First-principles data

Re3 S4 Sn1 Te4 (R3m, no. 160), neutral Vac<sub>S</sub> defect (next to 2 Re), supercell size: 24 atoms, reference: pure elements; HSE06 (remark: doubtful: it includes the strain energy of another functional's geometry); formation energy E<sub>f</sub> 2.72 eV
SrLaGaO<sub>4</sub> (strontium lanthanum gallate) (I4mm, no. 107), (100) face, 5.8 Å thick; HSE12; calculated electronic band gap 3.85 eV
ordered Hg<sub>0.2</sub>Zn<sub>0.8</sub>Se<sub>0.2</sub>Te<sub>0.8</sub> (R3m, no. 160), (11-20) face, 4.3 Å thick; HSE06; electron affinity (EA) 3.03 eV
M-type lutetium tantalate (C2/c, no. 15), Cr<sub>Lu</sub> defect, site fraction 1/4; revPBE0; calculated largest spacing between adjacent energy levels near the Fermi level 5.097 eV; calculated E<sub>LUMO</sub> − E<sub>HOMO</sub> 5.097 eV; net spin magnetisation per cell 3 Bohr magnetons; maximum local spin moment 2.614 Bohr magnetons
InAl2PSb2 (P3m1), neutral Al-on-Sb antisite (next to 1 Al and 3 In), 54-atom cell; PBEsol; mean density of states in a window of roughly ±0.4 eV centred on E<sub>F</sub> 0.104 states/eV per atom
wolframite-type gallium tantalate, C<sub>O</sub> defect (next to 2 Ga and 1 Ta), 3.12% C substitution; r²SCAN; calculated largest spacing between adjacent energy levels near the Fermi level 2.373 eV; calculated E<sub>LUMO</sub> − E<sub>HOMO</sub> 2.373 eV; vs experimental value: undoped GaTaO4 (P2/c): band gap = 4.61 eV (powder, diffuse reflectance)
Ca1 Mg6 Y1 (P4/mmm, no. 123), Zn<sub>Mg</sub> defect (site 1 of 2), site fraction 1/24; PET-MAD-S 1.6 (machine-learned potential); ΔE<sub>sub</sub> -0.03 eV
V2W3N5 (P-6m2), Ti substituting for V, 1 in 8; PBEsol (remark: doubtful: the cell may not be fully relaxed); mean density of states in a window of roughly ±0.4 eV centred on E<sub>F</sub> 0.377 states/eV per atom
Ga1 N2 S1 Zr4 (P-6m2, no. 187), Bi<sub>Zr</sub> defect (site 2 of 2), site fraction 1/16; r²SCAN; mean density of states in a window of roughly ±0.4 eV centred on E<sub>F</sub> 0.369 states/eV per atom
InGa3P2Sb2 (P-4m2), neutral P vacancy, 32-atom cell; HSE06; calculated E<sub>LUMO</sub> − E<sub>HOMO</sub> 0.000 eV
Al2 Pd5 (C2/c, no. 15); PBEsol; θ<sub>D</sub> from the mean sound velocity 282.7 K
WAs2 (Cmc21), (110) surface, 12.6 Å film; vdW-DF2 (remark: doubtful: it includes the strain energy of another functional's geometry); surface energy σ 1.33 J m⁻²
Mo3 Nb1 Ta2 (P4/mmm, no. 123), (110) face, 6.8 Å thick; r²SCAN; average nearest-neighbor distance ⟨d<sub>NN</sub>⟩ 2.749 Å; film thickness t from the outermost nuclear positions 4.508 Å; smallest interatomic separation 2.733 Å
ordered SnS<sub>0.25</sub>Se<sub>1.75</sub> (Cm, no. 8), ultrathin sheet, 1L nanosheet; PBEsol (remark: doubtful: it includes the strain energy of another functional's geometry); formation energy per atom -0.35 eV per atom
Ge1 Ni3 Pd1 Si1 (P3m1, no. 156), (11-20) face, 4.0 Å thick; HSE06; mean density of states in a window of roughly ±0.2 eV centred on E<sub>F</sub> 0.656 states/eV per atom
Au6Cu (P4/mmm); PBEsol; mean density of states in a window of roughly ±0.4 eV centred on E<sub>F</sub> 0.273 states/eV per atom
Ba2 Pd1 Sn6 (P-3m1, no. 164); PBEsol; compression modulus 44 GPa
Ba1 La1 Mg1 O6 Ru1 (I-4, no. 82), Sr<sub>Ba</sub> defect, site fraction 1/4; PBEsol+DMFT (remark: not the ground state); max. long-lived d moment (PM state) 2.328 Bohr magnetons; largest instantaneous d-shell magnetic moment 2.647 Bohr magnetons
Au2 Mg4 Sn1 (R-3m, no. 166), (10-11) face, 11.9 Å thick; HSE06; calculated electronic band gap 0.00 eV
Pt1 Rh2 (P-3m1, no. 164), neutral Pt<sub>Rh</sub> defect, 27-atom supercell; HSE06; mean density of states in a window of roughly ±0.4 eV centred on E<sub>F</sub> 1.082 states/eV per atom
Bi1 In1 Ni1 (F-43m, no. 216), (110) face, 11.2 Å thick; optPBE-vdW (remark: doubtful: it includes the strain energy of another functional's geometry); surface energy σ 0.57 J m⁻²
Mg3 Pt12 W1 (P4/mmm, no. 123), Sn<sub>Mg</sub> defect (site 1 of 2), site fraction 1/6; r2SCAN+rVV10 (remark: doubtful); ΔE<sub>sub</sub> 0.54 eV
LaPtPdIn (R3m), (11-20) surface, 9.2 Å film; r²SCAN; mean density of states in a window of roughly ±0.2 eV centred on E<sub>F</sub> 0.577 states/eV per atom
Gd1 La2 O3, (10-10)-oriented film, around 9 Å in thickness, indices relative to the ordered structure's axes, outermost La exchanged for Y; r²SCAN; net magnetic moment μ 1.24 μ_B/atom
CaCuSn (P31m), neutral Ca interstitial, 27-atom cell, from the pure elements; PBEsol (remark: doubtful: the cell, or its vacuum, may be too small for this result); formation energy E<sub>f</sub> 2.41 eV
In1 Sb1 Se2 (R-3m, no. 166), Br<sub>Se</sub> defect, site fraction 1/14; r2SCAN+D4+SOC (remark: doubtful: it includes the strain energy of another functional's geometry); ΔE<sub>sub</sub> 0.09 eV
Ge1 Ni3 Si2 Ti3 (P-62m, no. 189), (10-10) face, 15.8 Å thick; HSE06; mean density of states in a window of roughly ±0.2 eV centred on E<sub>F</sub> 0.346 states/eV per atom
Hf2 S8 Ta1 Zr1 (P2/m, no. 10), neutral Vac<sub>S</sub> defect (site 4 of 4), 24-atom supercell; HSE06+D3(BJ); mean density of states in a window of roughly ±0.4 eV centred on E<sub>F</sub> 0.077 states/eV per atom
Ag1 S1 Se2 Ta1 (Cmc2<sub>1</sub>, no. 36); LDA (remark: doubtful: it includes the strain energy of another functional's geometry); formation energy per atom -0.63 eV per atom
Al5 W1 (P6<sub>3</sub>22, no. 182), Co<sub>W</sub> defect, 25% Co substitution; r²SCAN; unit-cell parameter a 4.843 Å; c 8.810 Å; doped-site bond distance d<sub>avg</sub>, averaged over the 12 nearest neighbours 2.736 Å; lattice volume change on a per-atom basis -1.294 %
Cu1 Ga1 O3 S1 Sr2 (P4/nmm, no. 129), (100) face, 5.8 Å thick; r²SCAN; electron affinity (EA) 3.00 eV
Ag2 Fe1 Sc3 (Cmmm, no. 65); SevenNet-0 (machine-learned potential); V/N 18.7 Å³/atom